The point defect Va_S^0 (next to 2 Pt and 1 V) in monoclinic Pt1 S4 V1 (space group C2/m, #12) (pure-element reservoirs, 36-atom supercell) was studied in r²SCAN (remark: doubtful: it includes the strain energy of another functional's geometry), where its formation energy equals 1.29 eV.

Within HISS, the hexagonal Au1 C2 Ti4 Zn1 (11-20) surface (space group P-6m2, #187) (4.5 Å thick film) is found to have a calculated band gap of 0.00 eV.

InSbSnS (space group R3m) was studied in PBEsol, where its elastic constant C44 equals 20.03 GPa, its Poisson's ratio (Hill average) equals 0.313, its longitudinal speed of sound in a polycrystal equals 3.200 km/s, its transverse speed of sound in a polycrystal equals 1.671 km/s and its elastic Debye temperature equals 179.6 K.

Within HSE06, orthorhombic Pd2 Ta1 (space group Immm, #71) (remark: doubtful: it includes the strain energy of another functional's geometry) is found to have a formation energy of -0.58 eV per atom.

Hf2CuGe2 (space group C2/m) was studied in HSE06, where its density of states within about 0.2 eV of the Fermi level equals 0.313 states/eV per atom.

The point defect Pd_i^0 in trigonal Ca2 Pd9 Sb4 (space group P-3m1, #164) (periodic cell with 45 atoms) was studied in optB88-vdW, where its density of states within about 0.4 eV of the Fermi level equals 0.488 states/eV per atom.

rhombohedral Ir6 S3 Te1 (space group R3, #146) was studied in PET-OMAD-S (machine-learned potential), where its formation energy equals 0.23 eV per atom.

Within HSE06+D3(BJ), a neutral Se-on-Mo antisite (next to 6 S) in WMo3S4Se4 (space group P-6m2) (36-atom cell) (remark: doubtful) is found to have a net spin moment of the cell of 0.500 μB and a largest spin moment on one atom of 0.200 μB.

Within OFR2, monoclinic Al1 Ga1 Ti10 (space group C2/m, #12) is found to have a density of states within about 0.4 eV of the Fermi level of 1.257 states/eV per atom.

Within HSE06, a neutral Sn-on-Mg antisite (10-fold site) in Sr2Mg6Sn3 (space group P31m) (33-atom cell) is found to have a density of states within about 0.4 eV of the Fermi level of 0.244 states/eV per atom.

The point defect Re_Ru in B2 RuAl (space group Pm-3m, #221) (1 of 16 replaced) was studied in rVV10 (remark: doubtful: it includes the strain energy of another functional's geometry), where its substitution energy equals 1.24 eV.

rhombohedral Ca3 Ni7 Pt2 (space group R-3m, #166) was studied in PBEsol, where its density of states within about 0.4 eV of the Fermi level equals 1.050 states/eV per atom, its spin polarisation near the Fermi level equals -18.33 % and its largest spin moment on one atom equals 0.303 μB.

Within DD-RSH-CAM, the point defect Vac_C^0 in cubic C6 Co1 Cs2 Li1 N6 (space group Fm-3m, #225) (periodic cell with 32 atoms) is found to have a calculated widest gap near the Fermi level of 7.203 eV, a calculated gap between filled and empty levels of 7.203 eV, a net spin moment of the cell of 2 μB and a largest spin moment on one atom of 1.506 μB.

the monoclinic Mn1 O4 Ti1 (001) surface (space group P2/c, #13) (7.3 Å thick film) was studied in HSE06 (remark: not the ground state), where its magnetic moment equals 0.50 μB per atom.

Within SevenNet-l3i5+D3(BJ) (machine-learned potential), rhombohedral Cd1 Ge1 O3 (space group R-3c, #167) is found to have a formation energy of -1.42 eV per atom.

Within PBEsol, triclinic Al2 As5 In4 P1 (space group P1, #1) is found to have a hole mass (harmonic mean over directions) of 0.132 m_e and an energy of mixing from In6PAs5 and Al6PAs5 in the R3 structure of 5.114 meV/atom.

The point defect Vac_Si^0 (site 1 of 3) in tetragonal C1 Si7 (space group I-42m, #121) (in the silicon-rich limit, using a cell of 32 atoms) was studied in PBEsol, where its formation energy equals 3.28 eV.

Measurements on bulk Co2 Nb1 (MgCu2 type, Fd-3m) find a band gap of 0 eV (a metal, no gap). Within HSE06, the hexagonal Co2 Nb1 (10-10) surface (space group P6_3/mmc, #194) (8.2 Å thick film) is found to have a calculated band gap of 0.00 eV.

Sn substituting for P (next to 1 Al and 3 In) in In3AlP2Sb2 (space group Pm) (1 in 8) was studied in PET-OMAD-S (machine-learned potential), where its substitution energy equals 1.27 eV.

the tetragonal As1 Ge1 Ru2 Sr1 (100) surface (space group I4mm, #107) (8.5 Å thick film) was studied in MS-PBEl, where its density of states within about 0.2 eV of the Fermi level equals 0.743 states/eV per atom.

Within r2SCAN+D4, N substituting for As (next to 2 B) in In2GaBAs4 (space group Pmm2) (1 in 16) is found to have a substitution energy of 0.12 eV.

In experiments on HfSe3 (P21/m), a = 5.379 Å (295 K, powder X-ray diffraction, on the paper's own axes). Within HSE06+D3, HfSe3 (space group P21/m) is found to have a lattice constant a of 5.368 Å, a lattice constant b of 3.710 Å, a lattice constant c of 9.599 Å, a density of 7.277 g/cm³, a mean distance to the nearest neighbour of 2.520 Å and a β of the conventional cell of 97.31 °.

Within HSE06, the point defect Vac_Pb^0 in monoclinic Cd1 K2 O4 Pb1 (space group P2/m, #10) (periodic cell with 32 atoms) is found to have a calculated widest gap near the Fermi level of 1.357 eV, a calculated gap between filled and empty levels of 0.496 eV, a net spin moment of the cell of 4 μB and a largest spin moment on one atom of 0.780 μB.

the cubic Co1 In1 Ir1 Sc1 (110) surface (space group F-43m, #216) (8.9 Å thick film) was studied in OFR2, where its work function equals 4.16 eV.

orthorhombic N4 Y1 Zr3 (space group Cmmm, #65) was studied in r²SCAN, where its lattice constant a equals 6.593 Å, its lattice constant b equals 9.302 Å and its lattice constant c equals 3.282 Å.

Within HSE06+BSE, a 2D sheet of rhombohedral In2 S1 Te1 (space group R3m, #160) (thickness 1 layer) is found to have a binding energy of the lowest direct exciton of 0.483 eV and an energy of the lowest bright exciton of 1.143 eV.

A (100) film of SmCoGe (about 11 Å thick, with Sn for the outermost Ge) was studied in PBEsol+DMFT, where its largest lasting moment of a d shell in the paramagnet equals 0.206 μB, its largest instantaneous moment of a d shell equals 1.461 μB and its mass enhancement of the quasiparticles equals 1.240.

Within r²SCAN, the monoclinic Mo8 Nb1 Ta2 (001) surface (space group C2/m, #12) (6.8 Å thick film) is found to have a mean distance to the nearest neighbour of 2.596 Å, a distance between the film's outermost nuclei of 5.847 Å and a shortest distance between two atoms of 2.485 Å.

A 2D sheet of monoclinic Mo3 S9 Se1 W2 (space group Cm, #8) (thickness 1 layer) was studied in HISS+SOC (remark: doubtful), where its ionization energy equals 6.11 eV.

Within r²SCAN, the point defect Vac_O^0 in rhombohedral B2 Eu3 O6 (space group R-3c, #167) (pure-element reservoirs, 44-atom supercell) (remark: doubtful: it includes the strain energy of another functional's geometry) is found to have a formation energy of 6.42 eV.

Within HSE06, monoclinic In1 N1 Ti3 (space group C2/m, #12) (remark: doubtful: it includes the strain energy of another functional's geometry) is found to have a formation energy of -0.90 eV per atom.

the monoclinic Al1 In1 Se2 (001) surface (space group C2/c, #15) (9.8 Å thick film) was studied in TASK, where its ionization energy equals 5.25 eV.